DFT results

Compound	Symmetry	Theory	Result	measured
ZrCu5Al7	Imm2	r2SCAN	elastic constant C44 88.6 GPa; elastic constant C55 77.1 GPa; elastic constant C66 77.5 GPa	-
rock-salt ScO	-	r2SCAN	absorption cross section per unit volume of a small sphere in water from 400 to 700 nm 92 μm²/μm³; absorption cross section per unit volume of a small sphere in water from 700 to 1350 nm 1.1 μm²/μm³	-
KMgMnCl5	No. 15	r²SCAN+U+rVV10 shifted to the HSE06 gap	n_∞ 1.67; optical permittivity ε_opt 2.77; n(589 nm) 1.69; Δn(λ → ∞) 0.022; optical anisotropy Δn (589 nm) 0.024; V-number 45	-
Rb2NiSnF6	No. 225	r²SCAN+U	first-neighbor distance r(Ni–F) 2.02 Å; first-neighbor distance r(Sn–F) 2.35 Å; first-neighbor distance r(Rb–F) 3.09 Å	-
TaNb2W3Mo6	No. 71	r2SCAN	spectral reflectance R(λ) at 450 nm 56 %; spectral reflectance R(λ) at 550 nm 53 %; spectral reflectance R(λ) at 633 nm 58 %; spectral reflectance R(λ) at 650 nm 59 %	-
FeInIrO6	No. 163	HSE06	maximum absolute local magnetic moment on Fe (atomic-sphere integration) 4.08 μB; maximum absolute local magnetic moment on Ir (atomic-sphere integration) 1.15 μB; maximum absolute local magnetic moment on O (atomic-sphere integration) 0.21 μB	-
Sn5Sb4Te	Immm	r²SCAN+rVV10	interband contribution to ε_2 at 0.5 eV 49; interband contribution to ε_2 at 0.75 eV 27; interband contribution to ε_2 at 1 eV 40; interband contribution to ε_2 at 1.25 eV 51; interband contribution to ε_2 at 1.5 eV 41; interband contribution to ε_2 at 2 eV 27	-
Tutton salt Rb2Cu(SO4)2·6H2O	-	r2SCAN	band-gap shift per unit pressure -66.5 meV/GPa; calculated V(dE_g/dV) 1.77 eV; calculated direct band gap deformation potential ∂E_g,dir/∂ln V 1.77 eV; bulk modulus B 26.6 GPa	-
LiSbP2O7	No. 4	r2SCAN	magnitude of e²qQ/h at the Sb site 356 MHz; highest-frequency Sb NQR line 106 MHz	-
MgAu5Zn	P4/mmm	r2SCAN	Au-5d N(E_F) per eV per Au atom 0.090; Zn-3d N(E_F) per eV per Zn atom 0.006	-
Y3Ga3Ge2	Cmcm	r2SCAN	Y-4d N(E_F) per eV per Y atom 0.66; Ga-4s N(E_F) per eV per Ga atom 0.027; Ga-4p N(E_F) per eV per Ga atom 0.23; Ge-4s N(E_F) per eV per Ge atom 0.027; Ge-4p N(E_F) per eV per Ge atom 0.12	-
FeBr2	C2/m	r²SCAN+U+rVV10	magnetic moment per atom 0.00 μ_B/atom	FeBr2 (P-3m1): saturation moment per atom = 1.416 μB (in a saturating field, 4.2 K, magnetization above the metamagnetic transition at 3.15 T)
MnAuGa	No. 187	r2SCAN	Mn-3d N(E_F) per eV per Mn atom 0.38; Au-5d N(E_F) per eV per Au atom 0.075; Ga-4s N(E_F) per eV per Ga atom 0.041; Ga-4p N(E_F) per eV per Ga atom 0.31	-
BaSrSi	No. 62	r2SCAN	first-neighbor distance r(Sr–Si) 3.23 Å; first-neighbor distance r(Ba–Si) 3.28 Å	-
Y2OI3	No. 12	r²SCAN+rVV10	rigidity modulus 11.0 GPa; Young's modulus 27.7 GPa; Poisson ratio 0.25; density 4.90 g/cm^3; bulk modulus B 16.2 GPa; elastic anisotropy index Aᵁ 2.1	-
KNa2CoO4	No. 121	r²SCAN+U	effective mass of electrons in the (001) plane 30 m₀; m_e* along c 20 m₀	-